[DFT (r2SCAN)] Ag₂Al₃ in P-3m1, trigonal: calculated bandgap energy = 0.00 eV
[PBE+D3(BJ)] SbSe₄V in P-6m2, hexagonal, ε_biax = -1% in the (0001) plane: out-of-plane strain ε_⊥ for the (0001) orientation = 0.646 %
[DFT (r2SCAN)] ordered InSb₀.₇₅P₀.₂₅ in P-43m, cubic: K_0 = 48 GPa
[GW (G₀W₀@PBE)] dimagnesium carbide (Mg₂C) in Fm-3m, cubic: calculated smallest direct gap = 2.013 eV
[DFT-LDA] ZrAlB4 in Pmmm, +2% biaxial strain in the (001) plane, other dimensions held: softest optical mode frequency at q = 0 (negative if unstable) = 122.4 cm^-1
[GLLB-SC] SSeTeZn₃ in P3m1, trigonal, +1.5% biaxial strain parallel to (0001), zero out-of-plane strain: calculated bandgap energy = 0.83 eV
[mBJ] TlSe-type In₀.₅Ga₀.₅Se, ε_biax = -4.5% in the (100) plane (remark: doubtful: so small a gap may close between the k-points): calculated bandgap energy = 0.07 eV
[DFT (PBE)] HfO₆SnSr₂ in P4/m, tetragonal (remark: doubtful: it includes the strain energy of another functional's geometry): formation energy per atom = -2.75 eV per atom
[RPBE] PtAu4 in Im-3m (remark: doubtful): electronic DOS in a window of about ±0.2 eV centered on the Fermi energy = 0.471 states/eV per atom
[HSE06@PBE] ordered Sn₀.₂₅Si₀.₇₅ in R3m, rhombohedral (remark: doubtful: the step to a band edge, which was taken from another method's bands, may not hold here): calculated bandgap energy = 0.65 eV
[DFT (r2SCAN)] CdNa₂Sb₂Sr in Pmc2₁, orthorhombic: m_e* = 0.10 m_0
[MACE-MPA-0 (machine-learned potential)] zincblende gallium arsenide, under uniaxial strain of -3% in the [001] direction, other dimensions fixed: softest optical mode frequency at q = 0 (negative if unstable) = 255.7 cm^-1
[MEAM (force field)] FeMn₂Ni in P2/m, monoclinic: atomic volume = 11.9 A^3/atom
[DFT-LDA] Al₅InN₆ in P3m1, trigonal: calculated bandgap energy = 1.49 eV
[DFT (r2SCAN)] NaAgSc2Te2Se2 in P4/mmm, +1.8% shear strain between [110] and [001]: electronic DOS in a window of about ±0.2 eV centered on the Fermi energy = 0.222 states/eV per atom, E_strained − E_unstrained = 0.568 meV per atom, σ_shear = 0.421 GPa
[DFT (PBEsol)] SbTeTh in P4/nmm, tetragonal, ε_biax = +1.5% in the (001) plane: electronic DOS in a window of about ±0.2 eV centered on the Fermi energy = 0.468 states/eV per atom, E_strained − E_unstrained = 5.843 meV per atom, mean biaxial stress (tension positive) = 2.052 GPa
[PET-OMat-S (machine-learned potential)] As₄Ga₂In₃P in R3m, rhombohedral: elastic stiffness constant C44 = 25.88 GPa, Poisson's ratio (Hill) = 0.268, H_V (empirical estimate) = 4.414 GPa, polycrystalline longitudinal elastic wave velocity v_l = 4.264 km/s, polycrystalline transverse sound velocity = 2.402 km/s, θ_D from elastic constants = 266.2 K
[rev-vdW-DF2] Li₇Sn₂ in Cmmm, orthorhombic, under uniaxial strain of +1.5% in the [010] direction, other dimensions fixed: electronic DOS in a window of about ±0.4 eV centered on the Fermi energy = 0.179 states/eV per atom, E_strained − E_unstrained = 0.817 meV per atom, σ (uniaxial, tension positive) = 0.914 GPa
[DFT (PBEsol)] hcp ruthenium in P6₃/mmc, hexagonal, under an applied pressure of 16 GPa: atomic volume = 12.8 A^3/atom; vs lab value: Ru (P63/mmc) at ambient pressure: volume 13.55 Å³/atom (diffraction)
[DFT (PBEsol)] Pb₃Si in P-4m2, tetragonal: calculated bandgap energy = 0.00 eV
[DFT (PBEsol)] dipotassium sodium hexafluoroaluminate (K₂NaAlF₆) in Fm-3m, cubic, ε_biax = -0.75% in the (111) plane (remark: without LO-TO splitting): highest-frequency Γ mode without LO–TO splitting = 580 cm^-1; vs lab value: unstrained K2NaAlF6 (Fm-3m): highest zone-centre phonon 590 cm⁻¹ (infrared band)
[DFT-LDA] Al₂As₂BiGa in P3m1, trigonal, using the GaAl₂As₂Sb cell parameters: elastic stiffness constant C33 = 136.6 GPa, elastic stiffness constant C44 = 30.90 GPa, Poisson's ratio (Hill) = 0.283, polycrystalline longitudinal elastic wave velocity v_l = 4.600 km/s, polycrystalline transverse sound velocity = 2.531 km/s, θ_D from elastic constants = 290.1 K
[DFT-LDA] Ga₂NbTi in Pmmm, orthorhombic, ε_biax = -1.5% in the (001) plane: softest optical mode frequency at q = 0 (negative if unstable) = 102.8 cm^-1
[SevenNet-0 (machine-learned potential)] HfO₈Ti₂W in Pm, monoclinic, under uniaxial strain of -4.5% in the [100] direction, other dimensions fixed: E_strained − E_unstrained = 18.06 meV per atom, σ (uniaxial, tension positive) = -10.87 GPa